r2SCAN gives CdHg3S4 (R3m) a volume of 26.0 Å3/atom.
PBEsol predicts that Fe6Si (R-3m) (at 7.5 GPa) has a theoretical electronic band gap of 0.00 eV.
SOGGA gives InCrFBrCl (Pmm2) (spin-unpolarized) (remark: doubtful: it includes the strain energy of another functional's geometry) an E − E(FM start) of 2007 meV per Cr atom.
rVV10 gives Ar (Fm-3m) (pressurized to 4 GPa) a bulk modulus B0 of 27 GPa. As measured, Ar (fcc, Fm-3m) at ambient pressure has a bulk modulus of 2.7 GPa (low temperature).
HSE06+D3(BJ) gives C8H26Al2N4 (P-1) (pressurized to 4.5 GPa) a me* of 1.34 m_0.
r2SCAN+D3(BJ) predicts that C8H4N2 (P21/c) (at 4.5 GPa) has a directional harmonic mean hole mass ⟨1/mh*⟩⁻¹ of 1.075 m_0.
r2SCAN predicts that Y3Ir (Cmcm) (pressurized to 2 GPa) has a unit-cell parameter a of 3.877 Å, a b-axis lattice constant of 12.05 Å, a lattice parameter c of 9.012 Å, a calculated density of 7.241 g/cm^3, a nearest-neighbor distance averaged over all atoms of 2.861 Å and a shortest Y–neighbor distance in the first coordination shell of 2.833 Å.
r2SCAN+D3(BJ) predicts that TlSe-type InGaSe2 (I4/mcm) (at 1 GPa) has a volume of 24.6 Å3/atom.
PBEsol predicts that Ti2Ag (Fmmm) has a unit-cell parameter a of 4.090 Å, a b-axis lattice constant of 4.099 Å, a lattice parameter c of 11.88 Å, a calculated density of 6.791 g/cm^3 and a nearest-neighbor distance averaged over all atoms of 2.807 Å.
optB88-vdW gives NbMo3S7Se (Cm) (remark: doubtful: it includes the strain energy of another functional's geometry) an E_f of -1.10 eV atom⁻¹.
TASK predicts that C5H5NO3S (P21/c) (pressurized to 2 GPa) has a theoretical electronic band gap of 3.51 eV.
LDA+U gives ZrTiO4 (I41md) (pressurized to 6 GPa) a theoretical minimum direct band gap of 2.809 eV. Experimentally, ZrTiO4 (alloy, Pbcn) at ambient pressure has a band gap of 3.65 eV (diffuse reflectance at room temperature).
PBEsol gives Cs2InBiBr6 (Fm-3m) a directional harmonic mean hole mass ⟨1/mh*⟩⁻¹ of 0.035 m_0.
LDA predicts that half-Heusler TiNiGe (F-43m) has a bulk modulus B0 of 176 GPa.
MACE-MPA-0 (machine-learned potential) gives NaPbCoH6 (F-43m) a volume of 10.6 Å3/atom.
LDA gives Ni2Mn (P-3m1) (remark: not the ground state) a DOS within ~0.2 eV of EF of 1.570 states/eV per atom, a Fermi velocity averaged over the Fermi surface of 2.394 10⁵ m/s, a degree of spin polarisation around EF of 37.85 %, an elastic stiffness coefficient c11 of 398.3 GPa, an elastic stiffness coefficient c12 of 195.0 GPa and an elastic stiffness coefficient c13 of 90.32 GPa.
HSE12 gives C11b Cr2Al (I4/mmm) a DOS within ~0.2 eV of EF of 0.391 states/eV per atom and a Fermi velocity averaged over the Fermi surface of 5.662 10⁵ m/s.
HISS gives MnCN2 (P63/mmc) (remark: not the ground state) a theoretical electronic band gap of 3.42 eV. In the lab, MnCN2 (R-3m) shows a band gap of 3.4 eV (powder, 295 K, N K-edge X-ray emission and absorption).
HSE06+D3(BJ) predicts that Ta4ReSe10 (Cm) (remark: doubtful: it includes the strain energy of another functional's geometry) has an E_f of -0.86 eV atom⁻¹.
r2SCAN predicts that Sc4In3N7 (I4mm) has a directional harmonic mean hole mass ⟨1/mh*⟩⁻¹ of 0.721 m_0.
r2SCAN gives MgLaIrGe2 (I-4m2) a volume of 19.7 Å3/atom.
vdW-DF-cx predicts that Sr2ZnSb2 (Cmc21) has a volume of 31.5 Å3/atom.
PBEsol gives Co3Ni (R-3m) ((0001) biaxial strain, ε = +1.5%) a strain along the (0001) plane normal of -0.843 %.
HLE17 predicts that Bi2Si3O9 (P63/m) has a me* of 0.92 m_0.